Simulation summary

r²SCAN+D3(BJ)-ATM predicts that YNbO4 [P2/c] has a calculated lowest direct bandgap of 4.201 eV. Experimentally, YNbO4 (monoclinic fergusonite, C2/c) has a band gap of 4.55 eV (powder, UV-vis diffuse reflectance). TASK predicts that YSc₂AlN₄ [R3̄m, no. 166] (ε_biax = -1.6% in the (101̄0) plane) has a calculated lowest direct bandgap of 2.063 eV. HSE06 predicts that CsRbH₂Se₂ [Pm, no. 6] has a calculated lowest direct bandgap of 3.641 eV and a reciprocal of the direction-averaged inverse hole effective mass of 0.966 mₑ. r²SCAN+D4 gives Cd₂ZnS₃ [P6₃mc, no. 186] a calculated lowest direct bandgap of 1.787 eV. DD-r²SCANH predicts that Rh2O3(II)-type Ga₂O₃ (ε_biax = -1% in the (100) plane) has a calculated lowest direct bandgap of 5.702 eV. In the lab, unstrained Ga2O3 (β, C2/m) shows a smallest direct gap of 4.9 eV (ARPES). r²SCAN+SOC gives Zn₃HgW₂O₈ [P1, no. 1] (uniaxially strained by +1.2% along [001]) a calculated lowest direct bandgap of 1.519 eV. HISS+SOC predicts that ordered Sr₀.₅Ca₀.₅I₂ [P2/m, no. 10] (ε_biax = +2% in the (100) plane) has a calculated lowest direct bandgap of 4.785 eV. r2SCAN predicts that ordered AlP₀.₈As₀.₂ [I4̄, no. 82] has a calculated lowest direct bandgap of 2.308 eV. HSE06 predicts that Mg₂TiO₄ [C2/m, no. 12] (keeping the Mg₂HfO₄ lattice) has a calculated lowest direct bandgap of 4.144 eV. HSE06 gives BeMg₂O₃ [Imm2, no. 44] a calculated lowest direct bandgap of 5.856 eV. DD-PBE0 gives KAgPtF₆ [P312, no. 149] a calculated lowest direct bandgap of 6.906 eV. HSE06 gives GeO₂ [Ama2, no. 40] a calculated lowest direct bandgap of 5.786 eV. In experiments on GeO2 (rutile, P42/mnm), the band gap is 4.68 eV (10 K, optical absorption). GW (G0W0 from HSE06) predicts that Mg₂Hg₂Se₃Te [P3m1, no. 156] has a calculated lowest direct bandgap of 1.059 eV. r²SCAN0 predicts that InGaAlAs₃ [P3m1, no. 156] has a calculated lowest direct bandgap of 1.924 eV. HSE06 predicts that CaO₂ [C2/c, no. 15] (ε_biax = -3% in the (001) plane) has a calculated lowest direct bandgap of 5.210 eV. r²SCAN0 gives Hg3S2Se [P31m] (on the lattice of Cd3S2Se) a calculated lowest direct bandgap of 1.098 eV. mBEEF predicts that tetragonal PbTiO₃ [P4mm, no. 99] (uniaxially strained by +1% along [100]) has a calculated lowest direct bandgap of 3.284 eV. HSE06 gives 4H-ZnS (ε = +1% along [0001], all other strain components zero) a calculated lowest direct bandgap of 3.224 eV, an E_strained − E_unstrained of 1.451 meV atom⁻¹ and an axial stress under uniaxial loading (tensile positive) of 1.033 GPa. As measured, unstrained ZnS (4H, P63mc) has a band gap of 3.85 eV. HSE06 predicts that Ag2CdSnSTe3 [Cm] has a calculated lowest direct bandgap of 0.383 eV. M11 predicts that Cs₂HfCl₄Br₂ [C2/m, no. 12] has a calculated lowest direct bandgap of 10.27 eV. LMBJ gives chalcopyrite CuAlS₂ (ε_biax = -3% in the (110) plane) a calculated lowest direct bandgap of 2.329 eV. Measurements on unstrained CuAlS2 (chalcopyrite, I-42d) find a band gap of 3.46 eV. HSE06 predicts that MgSc₂SnO₆ [R3, no. 146] (P = 4 GPa) has a calculated lowest direct bandgap of 5.745 eV. AM05 predicts that chalcopyrite ZnGeP₂ has a calculated lowest direct bandgap of 1.347 eV. When ZnGeP2 (I-42d) is measured, the smallest direct gap is 2.34 eV (chalcopyrite, 298 K, at Gamma). r2SCAN predicts that CaGeF₆ [R3̄, no. 148] has a calculated lowest direct bandgap of 7.526 eV. AM05 predicts that Ag2InGaSe4 [I-4] (on the lattice of Ag2InGaS4) has a calculated lowest direct bandgap of 0.650 eV. Measurements on unstrained AgGa0.5In0.5Se2 (alloy, I-42d) find a band gap of 1.4 eV (optical transmission edge). PBEsol predicts that LiPbP [P4/nmm, no. 129] has a calculated lowest direct bandgap of 0.396 eV. PBEsol predicts that BaCu₂GeS₃Se [P1, no. 1] (ε_biax = -2% in the (100) plane) has a calculated lowest direct bandgap of 0.698 eV. r²SCAN+SOC gives CsRbCa₂Bi₂ [P4mm, no. 99] a calculated lowest direct bandgap of 1.162 eV. TPSSh predicts that B2NP [P-4m2] (at 4 GPa) has a calculated lowest direct bandgap of 1.075 eV. DD-r²SCANH gives ordered In₁.₅Al₀.₅O₃ [P6̄m2, no. 187] (uniaxially strained by +0.8% along [112̄0]) a calculated lowest direct bandgap of 4.046 eV. DD-PBE0+SOC predicts that TaBiV₂O₁₀ [Amm2, no. 38] (keeping the TaNbV₂O₁₀ lattice) has a calculated lowest direct bandgap of 2.840 eV. GW (G0W0 from HSE06) predicts that Ge2BiSbSe5 [Cm] (+1% uniaxial strain along [100], other dimensions held) has a calculated lowest direct bandgap of 0.609 eV.